With r2SCAN+rVV10, we obtain for Ga2InN2Sb [P3m1] an atomic volume of 17.0 Å^3/atom.

Calculations on ordered Al0.75In0.25P [P-43m] with DFT (LDA) yield an atomic volume of 21.1 Å^3/atom.

With PBE+D3(BJ), we obtain for Bi6TeSe5 [P3m1] (+1% equibiaxial strain in (0001)) a lattice strain Δd/d_0 of the (0001) planes of -1.159 %.

With DFT-PBE, we obtain for cubic perovskite RbMgF3 [Pm-3m] a static k value of 6.7.

Calculations on VTaN2 [P-6] ([0001] axis strained uniaxially by +1.5%) with SevenNet-0 (machine-learned potential) yield an E_strain of 2.343 meV/atom and a σ (uniaxial, tension positive) of 4.656 GPa.

With PBE+U, we obtain for Gd3B2O6F3 [C2/c] a lattice parameter along the a axis of 12.91 Å, a lattice parameter b of 6.264 Å, a cell parameter along the c axis of 8.327 Å and an angle β between the conventional lattice vectors a and c of 97.40 degrees. When it is measured, a = 12.534, b = 6.237, c = 8.36 Å (powder X-ray diffraction, on the paper's own axes).

Calculations on MoSSe [P63mc] with LDA+SOC yield a calculated minimum direct band gap of 1.549 eV.

Calculations on SnAl [P-6m2] ([0001] axis strained uniaxially by -1.5%) with DFT-PBE (remark: without LO-TO splitting) yield an ω_max(Γ) of 225 cm-1.

With DFT (LDA), we obtain for hexagonal La2O2S [P-3m1] (shear strain of +4.5% between the [11-20] and [1-100] directions) an E_strain of 6.013 meV/atom and a shear stress σ_s of 2.238 GPa.

With MS2, we obtain for AlInPAs [Pmm2] ([100] axis strained uniaxially by -2%) a hole effective mass m_h* harmonically averaged over directions of 0.232 m_e.

With rigid-ion Morse (force field), we obtain for ordered Mg0.4Zn0.6O [R3m] (-0.75% equibiaxial strain in (11-20)) an E_strain of 0.848 meV/atom and a mean biaxial stress (tension positive) of -1.516 GPa.

With PBE+D3(BJ), we obtain for Bi2Se [P-3m1] ([11-20] axis strained uniaxially by +1.2%) a mean ε_trans of -0.387 %.

Calculations on NiCoK2F6 [P4/mmm] (+0.5% equibiaxial strain in (001)) with DFT-PBEsol (remark: doubtful: the run may have ended in a false, metastable or unconverged electronic or spin state) yield a near-Fermi-level density of states (DOS, window half-width ≈ 0.2 eV) of 0.781 states/eV per atom, a spin polarisation near the Fermi level of -66.37 %, a largest on-site spin moment of 2.617 μ_B, an E_strain of 0.157 meV/atom and a mean biaxial stress (tension positive) of 1.541 GPa.

With DFT-PBEsol, we obtain for Li2ZrMoO6 [R3] a calculated VBM–CBM gap of 2.49 eV.

Calculations on CsCl-type AlRu with DFT (LDA) yield a B_0 of 233 GPa. Experiment gives it a bulk modulus of 208 GPa (polycrystal, experimental column of Table 8).

With DFT-PBEsol, we obtain for VBiSe4 [Cmcm] a lattice parameter along the a axis of 9.106 Å, a lattice parameter b of 7.689 Å, a cell parameter along the c axis of 9.718 Å, a mass per unit volume of 5.621 g cm⁻³, a mean nearest-neighbour distance of 2.348 Å and a shortest Bi nearest-neighbor distance of 2.736 Å.

Calculations on SnO2 [C2221] with HSE06@PBE yield a calculated VBM–CBM gap of 3.86 eV. Measurements on SnO2 (rutile, P42/mnm) find a band gap of 3.7 eV.

Calculations on NiAs2 [C2/c] (under uniaxial strain of +3% in the [001] direction, other dimensions fixed) with DFT-PBEsol yield a mean nearest-neighbour distance of 2.306 Å, a min. As–1NN distance of 2.306 Å and a longest As bond length in the first coordination shell of 2.503 Å.

With r2SCAN+D3(BJ), we obtain for CdTe (+0.75% equibiaxial strain in (001)) an E_strain of 0.463 meV/atom and a mean biaxial stress (tension positive) of 0.293 GPa.

With DFT-PBE, we obtain for Al a near-Fermi-level density of states (DOS, window half-width ≈ 0.2 eV) of 0.414 states/eV per atom and a Fermi-surface average of v_F of 14.51 10⁵ m/s.

Calculations on Ta2N [P-3m1] with DFT (r2SCAN) yield a near-Fermi-level density of states (DOS, window half-width ≈ 0.2 eV) of 0.368 states/eV per atom and a Fermi-surface average of v_F of 6.764 10⁵ m/s.

Calculations on a nanosheet of WTeSe with DFT-PBEsol yield a calculated VBM–CBM gap of 1.47 eV.

Calculations on ordered Cd0.5Zn0.5Te [P3m1] with DFT (LDA) yield a calculated VBM–CBM gap of 0.77 eV.

With DFT-PBEsol, we obtain for AlGa2P3 [P3m1] a G_VRH of 50.36 GPa, a modulus of elasticity (Hill average) of 126.2 GPa, an elastic stiffness c11 of 161.6 GPa, an elastic stiffness c12 of 51.94 GPa and an elastic stiffness c13 of 42.27 GPa.